Calculated properties

| formula | symmetry | system | functional | remark | result | experimental value |
|---|---|---|---|---|---|---|
| Ti₄Co₇Ge₆ | Im3̄m | Ru(Co) (6-fold site), Ru doping level: 14.3% | DFT (LDA) | - | a 7.551 angstrom; avg. dopant–NN distance (6 neighbors) 2.412 angstrom; ΔV/V (per-atom volumes) 2.587 % | - |
| WSiC₂ | R3m | - | DFT-PBE | - | a 3.110 angstrom; cell length c 16.87 angstrom; density 8.318 g/cc; average nearest-neighbour interatomic distance 1.939 angstrom; shortest interatomic contact 1.878 angstrom | - |
| WMo | C2/m | (100) surface, 4.4 Å film | PET-MAD-S 1.6 (machine-learned potential) | - | γ_surf 3.2 J/m^2 | - |
| Bi₂ScAlO₆ | R3 | - | MACE-MPA-0+D3(BJ) (machine-learned potential) | - | E_f -2.5 eV per atom | - |
| ReTiMo₂Te₈ | Pmm2 | - | rVV10 | - | a 3.658 angstrom; lattice parameter b 13.89 angstrom; cell length c 6.327 angstrom | - |
| Li₂SnN₂ | P3̄m1 | V(Li)×, 45-atom supercell | DFT-PBEsol | - | mean radial shift ⟨Δr⟩ of the defect's first neighbours (negative if inward) -0.084 angstrom; displacement d_max of the most displaced host atom 0.291 angstrom | - |
| SiGeO₄ | C222₁ | - | DFT-PBE | doubtful: it includes the strain energy of another functional's geometry | E_f -2.1 eV per atom | - |
| willemite-II Si₃N₄ | - | V(N)×, 28-atom supercell | RPBE | - | calculated largest gap near E_F 1.768 eV; calculated occupied-unoccupied gap 0.000 eV | undoped Si3N4 (amorphous): band gap = 5.0 eV (298 K) |
| MgCdGe₂As₄ | I4̄ | - | DFT (LDA) | - | Hill shear modulus 27.61 GPa; Hill Young's modulus E_H 72.37 GPa; max. Γ phonon freq. (computed cell) 306.0 cm⁻¹; Poisson's ratio from the Hill-averaged bulk and shear moduli 0.310; polycrystalline longitudinal sound velocity 4.507 km/s; v_t (polycrystal) 2.363 km/s | - |
| PtPdSi | P31m | - | DFT-PBE | - | a 6.461 angstrom; cell length c 3.662 angstrom | - |
| Bi3TeSe2 | P-3m1 | P substituting for Se (site 2 of 2), 25% P | DFT (LDA) | - | calculated occupied-unoccupied gap 0.000 eV | - |
| Li₂BiSbO₆ | R3 | - | PBE+D3(BJ) | doubtful: it includes the strain energy of another functional's geometry | ΔH_mix relative to LiBiO₃ (R3̄) and LiSbO₃ (R3̄) 3.358 meV atom⁻¹ | - |
| h-TiAl₂ | - | (0 1 0)-oriented surface, 18.1 Å thick film | DFT-PBEsol | - | γ_surf 1.7 J/m^2 | - |
| Ga₂SeS | P3̄m1 | nanosheet, 4 monolayers | DFT-PBE | - | conduction band minimum below the vacuum level 4.1 eV | - |
| MgZn₂O₃ | P3m1 | (112̄0)-oriented surface, 9.8 Å thick film | HSEsol | - | calculated minimum vertical band gap 3.167 eV | MgZn2O3 (alloy, P63mc): band gap = 3.99 eV (film, optical transmission) |
| AuCu3-type LaPd₃ | - | (1 1 1)-oriented surface, 7.2 Å thick film | DFT (r2SCAN) | doubtful: it includes the strain energy of another functional's geometry | γ_surf 1.2 J/m^2 | - |